First-principles data

[GGA-PBEsol] SiVW (space group I4mm): bulk modulus = 240 GPa
[MACE-MPA-0+D3(BJ) (machine-learned potential)] As2BaO8Ti (space group P-3): bulk modulus = 40 GPa
[GGA-PBEsol] HgRb2Te (space group Fm-3m): bulk modulus = 16 GPa
[PET-OMAD-S (machine-learned potential)] Ag2MgSn (space group P4/mmm): bulk modulus = 71 GPa
[PET-OMAD-S (machine-learned potential)] RbY2CsS4 (space group P-6m2): bulk modulus = 44 GPa
[PET-OMat-S+D3(BJ) (machine-learned potential)] Sc2GaAl3P6 (space group P31m): bulk modulus = 78 GPa
[GGA-PBEsol] Cd3ZnSTe3 (space group P3m1): bulk modulus = 46 GPa
[GGA-PBEsol] Ni4PdSc (space group F-43m): bulk modulus = 189 GPa
[r²SCAN] BaCu2 (space group P6/mmm): bulk modulus = 43 GPa
[Stillinger-Weber (force field)] Hg2S4SeZn3 (space group Imm2): bulk modulus = 75 GPa
[PET-MAD-S 1.6 (machine-learned potential)] InMg4Zn2 (space group R-3m): bulk modulus = 44 GPa
[PET-OMAD-S (machine-learned potential)] Al2CaSiSn (space group P3m1): bulk modulus = 51 GPa
[GGA-PBEsol] CuSiZn4 (space group P4/mmm): bulk modulus = 89 GPa
[MACE-MPA-0 (machine-learned potential)] FeNi4Pd (space group F-43m): bulk modulus = 196 GPa
[GGA-PBEsol] BaSb2Sr2 (space group P-3m1): bulk modulus = 29 GPa
[r²SCAN] wurtzite beryllium telluride: bulk modulus = 59 GPa; vs observed: BeTe (zinc blende (B3), F-43m): bulk modulus 66.8 GPa (powder, 300 K)
[HSE] Al3CW8 (space group P422): bulk modulus = 266 GPa
[PET-OMAD-S (machine-learned potential)] Au2BaLaZn2 (space group P-3m1): bulk modulus = 53 GPa
[GGA-PBEsol] Be2Cd2S3Te (space group R3m): bulk modulus = 65 GPa
[GGA-PBEsol] CSbTa2 (space group P63/mmc): bulk modulus = 195 GPa
[MACE-MPA-0 (machine-learned potential)] Al2CsKSi2 (space group P4mm): bulk modulus = 17 GPa
[GGA-PBEsol] Ag2BaCl8 (space group I422): bulk modulus = 15 GPa
[PET-MAD-S 1.6 (machine-learned potential)] CuRh2W (space group Pmmm): bulk modulus = 219 GPa
[GGA-PBEsol] TiTaNi (space group Fmmm): bulk modulus = 192 GPa